Simulation summary

At the DFT (PBE) level, ordered Ge0.5Si0.5C (P3m1) (under biaxial strain of +3.6% in the (11-20) plane) shows a calculated lowest direct band-gap energy E_dir of 3.149 eV. At the DFT-LDA level, Pd shows an average DOS within approximately ±0.2 eV of the Fermi level of 2.124 states/eV per atom and a ⟨vF⟩ of 2.967 10⁵ m/s. According to rev-vdW-DF2, Sr2Sn2As3Cl3 (Cm) has a volume per atom of 27.7 A^3/atom. According to DFT-LDA, InP (under uniaxial strain of -1.5% in the [110] direction) has a volume per atom of 24.5 A^3/atom. In experiments on unstrained InP (F-43m), the volume is 25.03 Å³/atom (diffraction). According to DFT (PBEsol), TiWCN (R3m) has a formation energy of -0.85 eV/atom. At the DFT (PBEsol) level, ordered Si0.5Sn0.5 (Pmma) shows a formation energy of 0.33 eV/atom. According to MS2, YLuO3 (P3m1) has a calculated energy gap of 4.52 eV. According to HSE06@PBE, AlN (under uniaxial strain of +1% in the [1-100] direction) has a calculated lowest direct band-gap energy E_dir of 5.459 eV. In experiments on unstrained AlN (2H, P63mc), the band gap is 6.2 eV (direct). According to MACE-MPA-0 (machine-learned potential), CoNi3 (Cmmm) has a formation energy of 0.01 eV/atom. At the PBE+D3(BJ) level, BiSbTe2 (P3m1) shows a volume per atom of 32.4 A^3/atom. At the DFT (PBE) level, CuGaAsCl (I212121) ((100) in-plane biaxial strain of -2.4%, no out-of-plane cell relaxation) shows a strain energy of 7.249 meV/atom and a direction-averaged in-plane stress σip (positive for tension) of -2.115 GPa. At the DFT-LDA level, Ni2Cu5 (R-3m) (+2.4% biaxial strain in the (0001) plane, other dimensions held) shows a mean NN distance of 2.479 Å, a minimum first-shell coordination distance d_min of Cu of 2.472 Å and a maximum first-shell Cu–neighbour separation r_max of 2.523 Å.